1. Pb₃Si₂C (space group I4̄m2), (100) surface plane, 6.2 Å thick: LDA mean distance to the nearest neighbour 2.398 Å, distance between the film's outermost nuclei 5.380 Å, shortest distance between two atoms 1.266 Å
2. ordered Si₀.₅Sn₀.₅ (space group Pmma), (001) surface plane, hydrogen-terminated film, 12.2 Å thick: r2SCAN theoretical smallest direct gap 0.536 eV
3. half-Heusler ZrPdSn, (110) surface plane, 4.5 Å thick: PBE electron affinity 3.8 eV
4. BiSbAsPO₈ (space group Pm): PBEsol energy of formation -1.6 eV per atom
5. Li2HfO3 (space group C2/m), (100) surface, 18.7 Å film: rVV10 ionization potential 6.1 eV
6. Hf4N3 (space group I4/mmm), (100) surface, 4.5 Å film: PBE work function 2.7 eV
7. Ti₃Ta₃C₄N₂ (space group P4mm), neutral vacant nitrogen site (Va(N)) (next to 2 Ta and 4 Ti), pure-element reservoirs, 48-atom supercell: LDA (remark: doubtful: it includes the strain energy of another functional's geometry) defect formation energy 3.3 eV
8. InOBr (space group Pmmn): PBE+D3(BJ) lattice constant a 3.656 Å, lattice constant b 4.084 Å, lattice constant c 8.691 Å, density 5.394 g/cm³, mean distance to the nearest neighbour 2.328 Å, mean spacing of the layers 8.691 Å [expt.: a = 3.611 Å (quoted from ICSD 24059, on the paper's own axes)]